Computed values

crystal & space group & case & method & volume [Å3/atom] & observed \\
\hline
Y$_2$CrO$_6$ & C2/c & - & DFT (r2SCAN) & 12.3 & - \\
La$_2$NdCuAl$_2$O$_9$ & P2/c & - & DFT (r2SCAN) & 11.0 & - \\
MgNi$_2$O$_4$ & Pmma & - & r2SCAN+U & 9.9 & - \\
Zr4Ni4Sn3Sb & P-43m & - & DFT (r2SCAN) & 19.0 & - \\
Sc$_4$Ta$_2$C$_5$ & P$\bar{3}$m1 & - & DFT (r2SCAN) & 13.2 & - \\
TeO$_3$ & P2$_1$/m & - & hybrid DFT (HSE06) & 12.4 & TeO3 (R-3c): volume 11.27 Å³/atom (diffraction) \\
MgGaAsSe & Pmn2$_1$ & - & DFT (PBEsol) & 24.5 & - \\
PbSn9O20 & Cmmm & - & r2SCAN+rVV10 & 12.2 & - \\
CaMgPd & P-62m & no spin & DFT (r2SCAN) & 22.3 & - \\
CaHf$_3$N$_4$ & R$\bar{3}$m & - & DFT (r2SCAN) & 12.2 & - \\
A15 Mo$_3$Ga & Pm$\bar{3}$n & - & DFT (r2SCAN) & 15.1 & volume 15.06 Å³/atom (30 K, diffraction) \\
Cu$_2$Se & Pnnm & - & r2SCAN+rVV10 & 16.4 & Cu2Se (F-43m): volume 16.60 Å³/atom (diffraction) \\